compound & symmetry & case & observed & method & remark & result \\
\hline
Sc4InAl3N8 & R3m & - & - & PBEsol & - & C13 94.18 GPa; C33 488.9 GPa; C44 146.4 GPa; Poisson's ratio (Hill) 0.217 \\
MgZr2As2 & #127 & (101) slab, 12.8 Å thick & - & r2SCAN & - & work function Φ 3.71 eV \\
Pb3Sn2Se5 & Immm & (010) surface, 9.1 Å film & - & r2SCAN & - & surface formation energy 0.26 J/m^2 \\
Co4InS8 & #216 & (001) slab, 9.6 Å thick & - & HSE06 & doubtful: it includes the strain energy of another functional's geometry & surface formation energy 0.33 J/m^2 \\
Co3TlInO8 & #8 & - & - & PBEsol & - & bulk modulus 175 GPa \\
GaAl2B2As5 & #160 & - & - & HSE06 & - & calculated direct gap Eg,dir 1.023 eV \\
BaRh2Zn & #160 & (11-20) slab, 4.4 Å thick & - & r2SCAN+SOC & doubtful & work function Φ 3.70 eV \\
Ni4AuIn & #216 & V_Ni^× center, supercell of 24 atoms & - & PBEsol & doubtful & electron spin polarization in an energy window around EF -11.43 %; M_tot per cell 2.264 μB \\
CsBeCl3 & C2/m & (110) surface, 20.9 Å film & - & HSE06 & - & valence band maximum below the vacuum level 7.40 eV \\
IrPdCuGa & #216 & (110) slab, 8.4 Å thick & - & optB88-vdW & - & work function Φ 5.21 eV \\
SrP4 & P-1 & Ca substituting for Sr, 1 in 6 & - & r2SCAN+D3(BJ) & - & calculated widest DOS gap near the Fermi level EF 0.409 eV; calculated energy of the lowest unoccupied state relative to the highest occupied state 0.409 eV \\
Nb5GaSn2 & #15 & (001) slab, 11.5 Å thick & bulk Nb5GaSn2 (I4/mcm): band gap = 0 eV (a metal, no gap) & HSE06 & - & calculated band gap Eg 0.00 eV \\